DFT results

Calculations on CrNbSe4S (P21/m, monoclinic) with r2SCAN+rVV10 yield a DOS(EF) of 0.26 per eV per atom.
With HSE06, we obtain for K4BiPu3O12 (I4/mmm, tetragonal) a calculated bandgap energy of 1.80 eV.
Calculations on LaCuSiN (P4/nmm, tetragonal) with r²SCAN yield a volume of 15.8 Å^3/atom.
Calculations on Cr5RhIr6 (Immm, orthorhombic) with r²SCAN yield a largest sphere-integrated spin magnetisation of 2.63 μB.
Calculations on Ca2Pd6As (C2/m, monoclinic) with r²SCAN yield an incompressibility of 113 GPa.
With r²SCAN, we obtain for SrRhZn (Pnma) an ε′(633 nm) of -0.24 and an imaginary part of the dielectric function at 633 nm of 17.
With r2SCAN+rVV10, we obtain for Tl2ScSbTe4 (P2/m, monoclinic) an energy spacing of the two uppermost valence bands of 1.10 eV.
With r2SCAN+rVV10, we obtain for 121Sb Mössbauer spectroscopy of Na4Sb3AsSe8 (R-3m, rhombohedral) an isomeric shift of Sb referred to InSb of -8.45 mm/s, a signed quadrupole coupling constant (QCC) of Sb of -0.63 mm/s, an EFG Vzz (Sb) of 1.43 ×10²¹ V/m² and a (Vxx − Vyy)/Vzz at the Sb site of 0.66.
With r2SCAN+rVV10, we obtain for CsAuThTe3 (Cmcm) a mean Cs Bader volume of 38.1 Å^3, a mean Au Bader volume of 26.9 Å^3, a mean Th Bader volume of 23.2 Å^3 and a mean Te Bader volume of 43.0 Å^3.
With r²SCAN, we obtain for Ca2Au3Ga4Ge (P-4m2, tetragonal) a 4s-projected electron count per Ge site in the occupied bands of 1.4, a germanium 4s band centre (filled states only, Fermi level at zero) of -8.47 eV, a 4p-projected electron count per Ge site in the occupied bands of 2.9 and a germanium 4p band centre (filled states only, Fermi level at zero) of -3.81 eV.
With r²SCAN, we obtain for Ir2Al3 (P-3m1, trigonal) a bare conduction-electron plasma energy Ep of 5.93 eV, a smallest principal value of unscreened ħω_p of 4.97 eV, a lowest plasmon energy ħω_pl of 20.59 eV, a localized surface plasmon resonance quality factor −ε1/ε2 at 633 nm of 0.48, a solar absorptivity of the opaque material of 38 % and a luminous transmittance T_lum for a 10 nm thin film of 35 %.
Calculations on TiTa4Nb (P-3m1, trigonal) with r²SCAN yield a Ti magnetic moment of 0.54 μB and a Nb magnetic moment of 0.11 μB.
With HSE06, we obtain for Ag2CuMgCl6 (P1, triclinic) a calculated smallest valence-to-conduction band separation at the same k-point of 1.99 eV.
With r²SCAN, we obtain for Na2Mn2GeS6 (C2/m, monoclinic) an effective mass of holes at 4° to the a-axis of 1.9 m_e, an effective hole mass parallel to b of 5.5 m_e and a mh* (4° from c*) of 13 m_e.
Calculations on K2CN2 (C2/m) with HSE06 yield a calculated smallest valence-to-conduction band separation at the same k-point of 4.61 eV and a calculated Eg (with SOC) of 4.61 eV.
With r2SCAN with spin–orbit coupling, we obtain for BaNbF6 (R-3m, rhombohedral) a magnetic polarization J (spin only) of 0.10 T.
With r²SCAN, we obtain for Sr2CeMgS5 (Cmc21, orthorhombic) a convex hull distance ΔE_hull of 45 meV per atom, a cohesive energy of 4.78 eV/atom and a crystallographic density Dx of 3.75 g/cm3.
With r²SCAN, we obtain for PdPtCuAl (Pmmm, orthorhombic) an unsigned quadrupole coupling constant (QCC) of Cu of 16.5 MHz, a highest pure quadrupole resonance frequency of copper of 8.34 MHz, an EFG Vzz (Al) of 0.62 ×10²¹ V/m², a (Vxx − Vyy)/Vzz at the Al site of 0.16, an unsigned quadrupole coupling constant (QCC) of Al of 2.20 MHz and a highest pure quadrupole resonance frequency of aluminum of 0.657 MHz.
With r²SCAN, we obtain for Sc4W2Zn3C3 (C2/c, monoclinic) a 2p-projected electron count per C site in the occupied bands of 3.4 and a carbon 2p band centre (filled states only, Fermi level at zero) of -3.70 eV.
With r²SCAN, we obtain for YCo2P2 (I4/mmm, tetragonal) a G-modulus of 110 GPa, an elastic modulus (E) of 267 GPa, a transverse contraction ratio of 0.21, a crystallographic density Dx of 6.50 g/cm3, a bulk modulus −V(∂P/∂V) of 155 GPa and a universal elastic anisotropy (AU) of 0.14.
With r²SCAN, we obtain for K3CoH6 (Pnma) a mean K Bader volume of 22.1 Å^3, a mean Co Bader volume of 11.8 Å^3 and a mean H Bader volume of 11.3 Å^3.
Calculations on Ba5SrTe6 (C2/m, monoclinic) with HSE06 yield a calculated bandgap energy of 2.31 eV.
Calculations on YPt2GeSi (P4/nmm, tetragonal) with r²SCAN yield a bare plasma frequency ωpl of 4.84 eV, an rms electron group velocity at EF of 5.83 ×10⁵ m/s, an electrical resistivity times electron MFP of 12.8 ×10⁻¹⁶ Ω m², a lowest Drude plasma frequency of 3.91 eV, a maximum plasma energy ħω_p of 5.24 eV and a ρ × λ (best axis) of 10.9 ×10⁻¹⁶ Ω m².
With r2SCAN+rVV10, we obtain for LaCo (R-3m, rhombohedral) a La-5d N(EF) per eV per La atom of 0.84, a La-4f N(EF) per eV per La atom of 0.081 and a Co-3d N(EF) per eV per Co atom of 0.35.
With r2SCAN+U, we obtain for MgFeAlO4 (P4122, tetragonal) a heat of formation of -2.71 eV/atom.
With r²SCAN, we obtain for Cu4AgSn (F-43m, cubic) a bare conduction-electron plasma energy Ep of 6.75 eV, a lowest plasmon energy ħω_pl of 12.50 eV, a localized surface plasmon resonance quality factor −ε1/ε2 at 633 nm of 0.66, a solar absorptivity of the opaque material of 28 %, a luminous transmittance T_lum for a 10 nm thin film of 24 % and a mean interband ε″ (800–2500 nm) of 35.
Calculations on Ti3Ni3Rh (P63/m, hexagonal) with r²SCAN yield an ε′(633 nm) of 9.0 and an imaginary part of the dielectric function at 633 nm of 31.
Experiment gives Fe3(SO4)4·2H2O (P21/c) a volume of 10.63 Å³/atom (diffraction). With r2SCAN+U, we obtain for Fe3(SO4)4·2H2O (P21/c) a volume of 10.7 Å^3/atom.
Calculations on 119Sn Mössbauer spectroscopy of Au4In3Sn3 (P3m1, trigonal) with r²SCAN yield a mean isomer shift δ with respect to CaSnO3 or SnO2 of 2.46 mm/s.
With r²SCAN, we obtain for SrCo2Zn3 (P6/mmm, hexagonal) a 3d-projected electron count per Co site in the occupied bands of 7.9, a cobalt 3d band centre (filled states only, Fermi level at zero) of -2.39 eV, a 3d-projected electron count per Zn site in the occupied bands of 10 and a zinc 3d band centre (filled states only, Fermi level at zero) of -7.46 eV.
Calculations on SnNb4Se8 (C2/m, monoclinic) with r2SCAN+rVV10 yield a mean Sn Bader volume of 23.7 Å^3, a mean Nb Bader volume of 14.3 Å^3 and a mean Se Bader volume of 26.4 Å^3.
Calculations on Ca3RhCu (Pmmn, orthorhombic) with r²SCAN yield a volume of 25.2 Å^3/atom.